Simulation summary

According to EAM (force field), TaTi₃Co₁₂ (space group #71) (at 1.5 GPa) (remark: doubtful: it relaxed to a cell whose proportions differ from the given one's by over 8%) has a volume per atom of 12 Å^3/atom.
According to rVV10, C₁₀H₁₂Cl₂CuN₄O₂ (space group #2) has a volume per atom of 10 Å^3/atom. As measured, C10H12Cl2CuN4O2 (P-1) has a volume of 10.40 Å³/atom (123 K, diffraction).
At the SevenNet-l3i5 (machine-learned potential) level, Rh₅PtAl₆ (space group #65) shows a volume per atom of 14 Å^3/atom.
According to r²SCAN, AuSnCo₆In₄ (space group #156) has a volume per atom of 16 Å^3/atom.
At the rev-vdW-DF2 level, TiSnPtSe6 (space group Cm) shows a volume per atom of 23 Å^3/atom.
According to PET-OMat-S (machine-learned potential), Cu₂TiSeTe₂ (space group #36) (-0.5% uniaxial strain along [010]) has a volume per atom of 21 Å^3/atom.
At the r2SCAN+rVV10 level, ZrNb₃Se₈ (space group #166) (-1.2% biaxial strain in the (0001) plane) shows a volume per atom of 23 Å^3/atom.
According to HSE, Tl₂WBr₆ (space group #225) has a volume per atom of 32 Å^3/atom.
At the GGA-PBEsol level, Cs₄CdZnSn₂ (space group #12) shows a volume per atom of 43 Å^3/atom.
According to GGA-PBEsol, RbIF (space group #139) has a volume per atom of 30 Å^3/atom.
At the r²SCAN level, La (space group #139) shows a volume per atom of 37 Å^3/atom. In the lab, La (Fm-3m) shows a volume of 37.30 Å³/atom (diffraction).
According to GGA-PBEsol, Zn₄Pd₆SnPb (space group #12) has a volume per atom of 15 Å^3/atom.
At the GFN1-xTB (tight binding) level, Al6AsP5 (space group Cm) (+2% uniaxial strain along [001]) shows a volume per atom of 22 Å^3/atom.
At the PET-MAD-S 1.6 (machine-learned potential) level, Pt₂In (space group #225) (at 15 GPa) shows a volume per atom of 18 Å^3/atom.
According to GGA-PBEsol, Mn₈Cr (space group #139) has a volume per atom of 11 Å^3/atom.
At the GGA-PBEsol level, Hf₂InC MAX phase shows a volume per atom of 17 Å^3/atom.